CaCu3Ge4O12 (Im-3): calculated and measured properties

Lattice constant a: measured: 7.202 Å | calculated: HSE06 7.211 Å
Curie-Weiss temperature: measured: 14.2 K (by a Curie–Weiss fit, on a polycrystal) | calculated: r2SCAN 14 K
Curie temperature: measured: 11.9 K (give or take 0.6, by Kouvel–Fisher analysis of magnetisation, on a polycrystal) | calculated: r2SCAN 11 K